## Zr2Ga (space group I4/mcm, tetragonal)
SevenNet-l3i5 (machine-learned potential) results
mean atomic volume: 20.5 A^3/atom
observed: volume 20.39 Å³/atom (diffraction)